Computed values

ScTe [P63/mmc] / r2SCAN meta-GGA / mean atomic volume 25 Å³/atom; vs experiment: volume = 24.71 Å³/atom (293 K, diffraction)
La5Mo2O12 [C2/m, No. 12] / r2SCAN+rVV10 / K_0 150 GPa
B2OsTa2 [P4/mnc, No. 128], (101) surface plane / the study of adsorption in BEEF-vdW (on RPBE's structures) / σ(E_ads) of CO from the BEEF-vdW ensemble 0.20 eV
RbNa3Ag8 [R3m], (0001) surface / RPA, on RPBE's structures (remark: relaxed again to a volume 11% larger than its try's) / RPA adsorption energy of OH -0.34 eV
C18CuGa17Nb36 [P-6m2, No. 187] / r2SCAN meta-GGA / mass density 7.68 g cm⁻³ / decomposition energy ΔE_d (compound minus competing phases) 9 meV atom⁻¹ / E_coh 6.43 eV per atom / DOS at the Fermi level 0.45 per eV per atom
Rb24Pb7GeF48 [P1] / r2SCAN meta-GGA / mass density 4.61 g cm⁻³ / decomposition energy ΔE_d (compound minus competing phases) 23 meV atom⁻¹ / E_coh 3.79 eV per atom
ScInS3 [C2/m] / r2SCAN+rVV10 / K_0 64 GPa
CuInMg2S4 [Pmn2_1, No. 31], (010) surface plane / r2SCAN meta-GGA / E_surf 0.6 J m⁻²
AuGa6Sr [P4/mmm, No. 123], (001) surface plane, slab: large / the study of adsorption in BEEF-vdW (on RPBE's structures) / BEEF-vdW error estimate for E_ads(O) 0.35 eV
Ta3NbC4 [Cmmm] / r2SCAN meta-GGA / mass density 12.74 g cm⁻³ / decomposition energy ΔE_d (compound minus competing phases) 9 meV atom⁻¹ / E_coh 8.27 eV per atom / DOS at the Fermi level 0.31 per eV per atom
AsCoZr [Pnma, No. 62] / r2SCAN meta-GGA (remark: the magnetic order is undecided) / total magnetic moment per atom 0.0 μB per atom
Cu2Mg [Fd-3m, No. 227], (111) surface plane, slab: large / r2SCAN meta-GGA / E_ad of Cl using r²SCAN -1.89 eV / OH adsorption energy (r2SCAN) -1.44 eV / r²SCAN adsorption energy difference ΔE_Cl − ΔE_OH -0.453 eV
As4MoTa4 [I4/m, No. 87], (120) surface plane / GGA-PBEsol / E_surf 1.5 J m⁻²
BaCa2I6 [P-31m, No. 162] / G₀W₀@r2SCAN / theoretical E_g^G₀W₀ 6.29 eV
honeycomb-ordered Na3Ni2O6Sb / r2SCAN+U / K_0 119 GPa
Al2Nb3 [P4/mbm, No. 127], (210) surface plane / r2SCAN meta-GGA / E_surf 2.5 J m⁻²
SSeZn2 [P-4m2, No. 115], (112) surface plane / r2SCAN meta-GGA / VBM depth below vacuum 6.1 eV
high-temperature B3Ba3O9Y, (02-21) surface plane / r2SCAN meta-GGA (remark: perhaps lowered by a distortion) / E_surf 0.9 J m⁻²
O4SnTi [P-42_1m, No. 113] / r2SCAN meta-GGA / shallow-donor binding energy in the hydrogenic effective-mass approximation 7.6 meV / donor Bohr radius 14.2 angstrom / total (electronic + ionic) dielectric constant ε_0 for screening of a point charge 68.3
Se4SiZn2 [I-42m, No. 121] / HSE06 hybrid DFT / theoretical bandgap 3.0 eV
β-As2Te3 [R-3m, No. 166] / QSGW / lowest direct quasiparticle bandgap at the QSGW level 0.34 eV; vs experiment: As2Te3 (C2/m): band gap = 1.0 eV (298 K)
CsSmTe3Zn [Cmcm, No. 63], (010) surface plane / r2SCAN+rVV10 (remark: 4f levels left out) / semilocal electron affinity χ = E_vac − E_C 1.42 eV / ionization potential (semilocal DFT) 2.94 eV
Ca3GaO [Pm-3m, No. 221] / r2SCAN+rVV10 / K_0 58 GPa
marokite (CaMn2O4) / HSE06 hybrid DFT / total magnetic moment per atom 0.0 μB per atom
GaO6Y3 [Cmc2_1, No. 36] / HSE06 hybrid DFT / theoretical E_g (direct) 5.57 eV / theoretical band gap including spin-orbit coupling 5.45 eV; vs experiment: band gap = 5.49 eV (powder, UV-visible absorption)
C5ScTaZr3 [R3m, No. 160] / r2SCAN meta-GGA / total magnetic moment per atom 0.0 μB per atom
Na2Hg2Se3 [C2/c] / HSE06 hybrid DFT / theoretical E_g (direct) 1.14 eV
Al5Ir3La2 [Ibam, No. 72], (010) surface plane / r2SCAN meta-GGA / H2O adsorption energy ΔE_ads in the molecular state from r2SCAN -0.74 eV
As2LaLi3 [P-3m1, No. 164] / HSE06 hybrid DFT / theoretical bandgap 0.9 eV
AgCs2NbS4 [Fddd, No. 70] / r2SCAN+rVV10 / ΔH_f -1.2 eV per atom
Cd2P2Se6 [C2/m] / r2SCAN+rVV10 / mean atomic volume 25 Å³/atom
N5Ti4 [I4/m, No. 87], dilute Re solute / r2SCAN meta-GGA / enthalpy of solution of Re -0.28 eV / Re solution enthalpy at saturation -0.14 eV / volume change per Re solute atom -0.6 Å^3